| Crystal | Space group | Case | Method | Remark | Result | measured |
|---|---|---|---|---|---|---|
| C₂Ge₂Si₃ | #160 | 2 GPa | DFT (PBEsol) | - | average volume per atom 14.4 Å³ per atom | - |
| Ta4ZrNbW2Co4 | Amm2 | +0.75% biaxial strain in the (001) plane | PET-OMAD-S (machine-learned potential) | - | average volume per atom 15.1 Å³ per atom | - |
| double perovskite BiCl₆Cs₂In | - | - | HSE06 hybrid DFT | - | D_calc 3.566 g/cm³; average nearest-neighbor distance ⟨dNN⟩ 3.006 Å; lattice parameter a 11.43 Å; ⟨dNN⟩ (In site, 6-fold coordination) 3.008 Å | - |
| Cu₂STe₃Y₂ | #8 | - | DFT (PBEsol) | - | formation enthalpy -0.98 eV per atom | - |
| BaBiO₆V | #149 | - | DFT (PBEsol) | - | formation enthalpy -1.96 eV per atom | - |
| Mg2Cd2Zn2Te5S | C2 | - | TASK | - | electron effective mass m* 0.20 m_e | - |
| Ru2Si | P-62m | on the lattice of Co2Si | r2SCAN meta-GGA | without LO-TO splitting | maximum zone-center phonon frequency (no LO-TO splitting) 653 1/cm | - |
| In₂N₄ScY | #160 | - | vdW-DF-cx | - | electron effective mass m* 0.38 m_e | - |
| Bi₂PdPt₂ | #166 | (0001) in-plane biaxial strain of +1% | r2SCAN+SOC | - | electronic DOS in a window of about ±0.2 eV centered on the Fermi energy 0.456 states/eV per atom; strain energy per atom 2.087 meV per atom; average in-plane stress (tensile positive) 1.538 GPa | - |
| Cu₂Mg₃ | #164 | in the unit cell of Mg₃Zn₂ | DFT-LDA | - | electronic DOS in a window of about ±0.2 eV centered on the Fermi energy 0.480 states/eV per atom | - |
| NaHF2 | Pnnm | - | r2SCAN+D3(BJ)-ATM | - | average volume per atom 10.7 Å³ per atom | NaHF2 (R-3m): volume = 11.98 Å³/atom (diffraction) |
| Cd₇S₄Se₂Te | #8 | - | DFT (PBEsol) | - | formation enthalpy -0.57 eV per atom | - |
| 3R-Se₂Ta | - | - | rev-vdW-DF2 | - | average volume per atom 22.0 Å³ per atom | Se2Ta (P63/mmc): volume = 21.67 Å³/atom (diffraction) |
| Ca₂NSnZn | #123 | - | HSE06 hybrid DFT | - | theoretical electronic band gap 0.00 eV | - |
| CNbRu | #156 | - | DFT (PBEsol) | - | bulk resistivity × MFP, directional mean 8.045 10⁻¹⁶ Ω m²; in-plane ρλ product 9.563 10⁻¹⁶ Ω m²; ρ × λ parallel to the c axis 6.106 10⁻¹⁶ Ω m²; isotropic Poisson ratio (VRH) 0.381; vL (polycrystal) 6.018 km/s; aggregate shear-wave velocity VS 2.643 km/s | - |
| MnS₂ | #166 | - | DFT-LDA | - | lowest zone-center optical phonon frequency (negative if imaginary) 262.7 1/cm | - |
| CuGaTe₄Zn₂ | #121 | (100)-plane biaxial strain: +1.6%, cell clamped out of plane | Hartree-Fock | - | lowest zone-center optical phonon frequency (negative if imaginary) 58.75 1/cm | - |
| ordered W₀.₃₇₅Mo₀.₆₂₅ | #115 | - | HSE06 hybrid DFT | doubtful: it includes the strain energy of another functional's geometry | formation enthalpy 0.00 eV per atom | - |
| AlCaGa₃O₇ | #1 | - | r2SCAN meta-GGA | - | highest Gamma-point phonon wavenumber of the calculated cell 878.0 1/cm; formation energy referenced to the C2/c phases of CaGa₄O₇ and CaAl₄O₇ 2.296 meV per atom | - |
| La₄Na₂OS₁₁Ta₂ | #1 | 4.5 GPa | DFT (PBEsol) | without LO-TO splitting | maximum zone-center phonon frequency (no LO-TO splitting) 609 1/cm | - |
| Ti4NbWAl6 | C2/m | - | r2SCAN+D3(BJ)-ATM | - | average volume per atom 15.7 Å³ per atom | - |
| BeGe₂MgP₄ | #82 | - | DD-PBE0 | - | theoretical smallest direct gap 1.915 eV | - |
| AlO₃Y perovskite | - | - | HISS | - | theoretical electronic band gap 8.39 eV | - |
| BiCuSe₃Sr | #11 | - | DFT (PBEsol) | doubtful | average high-frequency dielectric constant 10.31; lattice thermal conductivity at room temperature, averaged over x, y and z 1.031 W/(m K); average κL at room temperature (isotopically pure) 1.033 W/(m K); orientationally averaged refractive index in the long-wavelength limit 3.211 | - |
| Cd₅S₃SeTe | #160 | - | HSE06 hybrid DFT | - | formation enthalpy -0.71 eV per atom | - |
| KLiNaSe₄V | #82 | - | r2SCAN-L | - | electron effective mass m* 1.35 m_e | - |
| CTiW | #31 | - | DFT (PBEsol) | - | average volume per atom 12.3 Å³ per atom | - |
| SSnTe | #24 | -3% uniaxial deformation along [100] | SG4 | - | strain energy per atom 1.619 meV per atom; tension-positive uniaxial stress -0.509 GPa | - |
| KRbTl2O2 | Cm | -1.6% biaxial strain in the (010) plane | r2SCAN meta-GGA | - | average volume per atom 24.1 Å³ per atom | - |
| CdI2-type S₂Si | - | +1% uniaxial deformation along [112̄0] | PET-OMat-S+D3(BJ) (machine-learned potential) | - | average volume per atom 18.0 Å³ per atom | unstrained S2Si (I-42d): volume = 21.34 Å³/atom (diffraction) |
| AgCu₂Ta | #123 | - | PET-OMat-S (machine-learned potential) | - | bulk modulus B0 138 GPa | - |
| PdTi₂Zr | #123 | - | PET-OMAD-S (machine-learned potential) | - | Hill-averaged shear modulus GH 44.95 GPa; Young's modulus (Voigt–Reuss–Hill average) 119.1 GPa; C11 156.9 GPa; C12 110.5 GPa; C13 84.58 GPa; C33 152.0 GPa | - |